| crystal | space group | case | functional | remark | result | experiment |
|---|---|---|---|---|---|---|
| Ir2PtNi | Pmmm | - | DFT (PBEsol) | - | density ρ 19.64 g cm⁻³; average nearest-neighbor distance 2.610 Å; a-axis lattice constant 2.702 Å; lattice constant b 3.715 Å; lattice parameter c 5.374 Å; average distance from the Ir site to its 12 nearest neighbors 2.673 Å | - |
| YCO3F | P-62m | - | DFT (PBEsol) | - | enthalpy of formation -2.73 eV/atom | - |
| Ba2Rh2Zn | R-3m | - | HSEsol | - | calculated energy band gap 0.00 eV | - |
| Ga3AlN4 | R3m | uniaxial strain ∥ [11-20]: -0.8% | hybrid DFT (HSE06) | without LO-TO splitting | highest phonon wavenumber at q = 0 (without LO–TO splitting) 798 1/cm | - |
| Ti2Cu2C | R-3m | - | DFT (PBEsol) | - | min. optical phonon freq. at Γ (imag. as negative) 90.30 1/cm | - |
| CdIn5 | P4/mmm | - | PET-OMAD-S (machine-learned potential) | - | enthalpy of formation 0.01 eV/atom | - |
| Pd4Au | Immm | +1% (010) biaxial strain | DFT (r2SCAN) | - | density of states within about 0.2 eV of the Fermi energy 1.704 states/eV per atom; E_strained − E_unstrained 0.686 meV per atom; mean in-plane stress σ_∥ (positive = tensile) 0.632 GPa | - |
| MnAu5 | Cmmm | - | DFT (LDA) | - | density of states within about 0.2 eV of the Fermi energy 0.410 states/eV per atom; degree of spin polarisation around E_F -29.22 %; highest spin moment of any atom 3.911 Bohr magnetons | - |
| NaSr2LaSe4 | P2/m | -0.5% (001) biaxial strain | r2SCAN+D3(BJ) | - | average ε_∞ 5.119; static refractive index n(0) averaged over directions 2.263 | - |
| GeSi5C5Sn | P3m1 | pressure: 5 GPa | PET-MAD-S 1.6 (machine-learned potential) | - | volume per atom 12.3 A^3/atom | - |
| Li2CdI4 | Cmmm | - | r2SCAN+D3(BJ) | without LO-TO splitting | highest phonon wavenumber at q = 0 (without LO–TO splitting) 270 1/cm | - |
| β′-molybdenum(VI) oxide | P2_1/c | +1% (001) biaxial strain | DFT (PBEsol) | - | volume per atom 13.9 A^3/atom | unstrained MoO3 (P21/c): volume 13.34 Å³/atom (diffraction) |
| Mn4S3Se | Cm | using the Cd4S3Se cell parameters | HISS | - | magnetization M 2.50 μB/atom | - |
| ZrPd2Al | Immm | - | DFT (r2SCAN) | - | density of states within about 0.4 eV of the Fermi energy 0.550 states/eV per atom; highest zone-center phonon frequency of the computed cell 280.7 1/cm | - |
| LaZnGa | Imm2 | - | N12 | - | volume per atom 21.8 A^3/atom | - |
| MgCdS2 | P3m1 | -3% [1-100] uniaxial strain, lateral dimensions fixed | DFT (r2SCAN) | - | min. optical phonon freq. at Γ (imag. as negative) 58.28 1/cm | - |
| SnGePb6 | P3m1 | - | hybrid DFT (HSE06) | - | volume per atom 38.3 A^3/atom | - |
| CrB-type zirconium monosilicide | - | - | PET-OMAD-S (machine-learned potential) | - | volume per atom 17.3 A^3/atom | volume 17.49 Å³/atom (diffraction) |
| C54 titanium disilicide | Fddd | -3.6% (001) biaxial strain | DFT (LDA) | - | density of states within about 0.2 eV of the Fermi energy 0.371 states/eV per atom; E_strained − E_unstrained 44.00 meV per atom; mean in-plane stress σ_∥ (positive = tensile) -15.85 GPa | - |
| HfTiVInC | Pmmm | - | SevenNet-0 (machine-learned potential) | - | highest zone-center phonon frequency of the computed cell 711.3 1/cm | - |
| RuAu3 | Pm-3m | using the RuPt3 cell parameters | DFT (PBEsol) | - | electrical resistivity at 300 K 18.4 uOhm cm | - |
| Pb2VO4 | I4/mmm | - | r2SCAN+rVV10 | - | density of states within about 0.2 eV of the Fermi energy 0.220 states/eV per atom; degree of spin polarisation around E_F 99.61 %; highest spin moment of any atom 0.911 Bohr magnetons | - |
| MgHg3S2Te2 | R3m | - | hybrid DFT (HSE06) | - | volume per atom 30.1 A^3/atom | - |
| Pb2ClF5 | I4mm | - | vdW-DF | doubtful: it relaxed to a cell whose proportions differ from the given one's by over 8% | enthalpy of formation -1.99 eV/atom | - |